How well do first-principles methods describe YbCr2Al20 (Fd-3m)?

### Volume
| source | value | notes |
|---|---|---|
| r²SCAN | 15.99 Å³/atom | calculated |
| experiment | 16.48 Å³/atom | 293 K, diffraction |